Calculations on CaCdAs [C2/m] (cell parameters taken from CaZnAs) with DFT-HSE06 yield a theoretical smallest direct gap of 1.564 eV, a shear modulus (Hill average) of 24.19 GPa, a Young's modulus (Hill average) of 65.66 GPa, a Poisson's ratio (Hill average) of 0.357, a longitudinal speed of sound in a polycrystal of 4.466 km/s and a transverse speed of sound in a polycrystal of 2.105 km/s.
With DFT-HSE06, we obtain for AgSnGaF6 [P3] (+0.75% biaxial strain in the (0001) plane) a theoretical smallest direct gap of 5.293 eV.
Calculations on Na₂HPSe₄ [P1] (cell parameters taken from Cu₂HPSe₄) with GW (G0W0@r2SCAN) yield a theoretical smallest direct gap of 2.951 eV.
Calculations on LaAlOSe₂ [P4/nmm] with DFT-HSE06 yield a theoretical smallest direct gap of 2.240 eV.
With DFT (LDA), we obtain for C₉H₅N [P-1] (external pressure of 1.5 GPa) a theoretical smallest direct gap of 2.809 eV.
With DFT-PBEsol, we obtain for enargite-type copper selenophosphate ((001)-plane biaxial strain: -1%) (remark: doubtful: the gap is so narrow that the bands may be crossed or inverted) a theoretical smallest direct gap of 0.042 eV. When Cu3PSe4 (Pmn21) is measured, the optical gap is 1.4 eV (at room temperature, by diffuse reflectance, on a powder).
Calculations on selenium dioxide (SeO₂) [Pmc2₁] ((010)-plane biaxial strain: +1%) with DFT (LDA) yield a theoretical smallest direct gap of 3.818 eV.
Calculations on Na₂ZnGeTe₄ [I-4] (cell parameters taken from Na₂ZnSnTe₄) with DFT-HSE06 yield a theoretical smallest direct gap of 1.983 eV and a hole mass (harmonic mean over directions) of 0.446 m_e.
With DFT-r2SCAN, we obtain for ordered Cd₀.₇₅Zn₀.₂₅S₀.₅Te₀.₅ [P3m1] a theoretical smallest direct gap of 0.556 eV.
With DFT-HSE06, we obtain for Fr2PtF6 [Fm-3m] a theoretical smallest direct gap of 5.087 eV and a median energy of the optical transitions of 13.82 eV.
Calculations on HfZrPdS6 [P1] (+2% biaxial strain in the (010) plane) with HSEsol yield a theoretical smallest direct gap of 1.592 eV.
With DFT-HSE06, we obtain for Lu₆O₆SeS₂ [P-31m] a theoretical smallest direct gap of 3.864 eV.